DFT results

With PBE+D3(BJ), we obtain for PbHgSeTe (space group P63mc, no. 186) ((0001)-plane biaxial strain: +1.6%) (remark: without LO-TO splitting) an ω_max(Γ) of 154 cm-1. With PBEsol, we obtain for MgGa2As2 (space group R-3m) a density of states within about 0.2 eV of the Fermi energy of 0.096 states/eV per atom. Calculations on a two-dimensional structure of WMoS2Se2 with PBE (remark: without LO-TO splitting) yield an ω_max(Γ) of 421 cm-1. Calculations on Hf3Zr3Ti2O16 (space group C2, no. 5) ((010)-plane biaxial strain: +0.5%) with PBEsol yield a calculated band-gap energy of 3.28 eV. With non-SCC DFTB (tight binding), we obtain for 21R-SiC (space group R3m, no. 160) (+3% [0001] uniaxial strain) an E_strained − E_unstrained of 10.13 meV per atom and an axial stress under uniaxial loading (tensile positive) of 6.474 GPa. Calculations on SrPbAsI (space group Pmm2, no. 25) with PBE+D3(BJ) yield a unit-cell edge length a of 4.340 Å, a b lattice parameter of 5.015 Å, a c of 8.316 Å, a theoretical density of 4.556 g/cm³ and an average distance from each atom to its closest neighbor of 2.940 Å. Calculations on PbZnS2 (space group P3m1, no. 156) with r2SCAN+rVV10 yield a V/N of 25.7 Å^3/atom. Calculations on ZnO (space group F-43m) with PBEsol yield a calculated band-gap energy of 0.55 eV. Experimentally, it has a band gap of 3.27 eV (zinc blende). With PBEsol, we obtain for In3PAs2 (space group Imm2) a formation energy from the elements of -0.20 eV atom⁻¹. Calculations on BaMgTe2O7 (space group Ama2, no. 40) (-1.5% [100] uniaxial strain) with LAK yield an effective mass of electrons of 0.98 m₀. Calculations on a two-dimensional structure of SnMgO2 (+2% in-plane biaxial strain) with HSE06@PBE yield a calculated minimum direct band gap of 3.265 eV. With PBEsol, we obtain for Co6PdNi (space group Pm, no. 6) ((001)-plane biaxial strain: -4.5%) a calculated band-gap energy of 0.00 eV. Calculations on Ga4P2AsSb (space group I-4, no. 82) ((110)-plane biaxial strain: +0.8%) with HSE06@PBE yield a calculated band-gap energy of 1.35 eV. Calculations on SnNb3Ge4 (space group Pmm2) with MACE-MPA-0 (machine-learned potential) yield a formation energy from the elements of 0.17 eV atom⁻¹. With PBEsol, we obtain for Sn2ScTaO6 (space group Fm-3m) (at 5 GPa) a reciprocal of the direction-averaged inverse hole effective mass of 0.356 m₀. With WC, we obtain for hcp Ru a V/N of 13.5 Å^3/atom. In the lab, Ru (P63/mmc) shows a volume of 13.57 Å³/atom (diffraction). Calculations on cubic perovskite PbSnO3 with rev-vdW-DF2 yield a calculated band-gap energy of 0.65 eV. In the lab, PbSnO3 (Fd-3m) shows a band gap of 2.8 eV (powder, UV-vis diffuse reflectance). Calculations on Ta2WN3 (space group P-62m) with MACE-MPA-0 (machine-learned potential) yield a Hill shear modulus of 76.40 GPa, an E_Hill of 213.7 GPa, a C11 of 463.2 GPa, a C12 of 365.8 GPa, a C13 of 255.4 GPa and a C33 of 498.3 GPa. Calculations on In3GaSe4 (space group P3m1, no. 156) with PBE+D3(BJ) (remark: without LO-TO splitting) yield an ω_max(Γ) of 262 cm-1. With MACE-MPA-0 (machine-learned potential), we obtain for Li2TaBiN4 (space group C2/m) (remark: without LO-TO splitting) an ω_max(Γ) of 594 cm-1. With r²SCAN, we obtain for WAg (space group Cmmm) a V/N of 16.5 Å^3/atom. With PBEsol, we obtain for TaNb3Co8 (space group R3m, no. 160) a density of states within about 0.4 eV of the Fermi energy of 1.482 states/eV per atom. Calculations on Ni2H (space group R-3m, no. 166) with LDA yield a calculated band-gap energy of 0.00 eV. With PET-OMat-S (machine-learned potential), we obtain for AuScSbCl (space group R3m, no. 160) (at a pressure of 1.5 GPa) a V/N of 25.8 Å^3/atom. Calculations on K3Li3PAs (space group R3m, no. 160) with r²SCAN yield an effective mass of electrons of 0.23 m₀. With GFN1-xTB (tight binding), we obtain for HfSi5N8 (space group I-4) (-0.8% uniaxial strain along [001]) an E_strained − E_unstrained of 0.296 meV per atom and an axial stress under uniaxial loading (tensile positive) of -1.078 GPa. With PBEsol, we obtain for CoFe (space group R-3m) a V/N of 10.8 Å^3/atom. Experimentally, CoFe (Pm-3m) has a volume of 11.66 Å³/atom (diffraction). With PBE, we obtain for Sc2Ge2Te5 (space group P-3m1, no. 164) (at a pressure of 4 GPa) a calculated minimum direct band gap of 0.523 eV. Calculations on CdSb2 (space group Pna21, no. 33) with vdW-DF-C09 yield a V/N of 35.1 Å^3/atom. With PBEsol, we obtain for Mn3PtCo2Sb3 (space group P3m1, no. 156) a net magnetic moment μ of 1.12 μB/atom. With PET-OMat-S (machine-learned potential), we obtain for Sn2Ge3SSe4 (space group Cm, no. 8) a V/N of 25.2 Å^3/atom. With PBEsol, we obtain for MnCoPtNi5 (space group Immm, no. 71) a density of states within about 0.4 eV of the Fermi energy of 1.252 states/eV per atom, a spin polarisation of the electronic states near the Fermi level of -41.78 % and a largest atomic spin magnetic moment of 3.278 Bohr magnetons.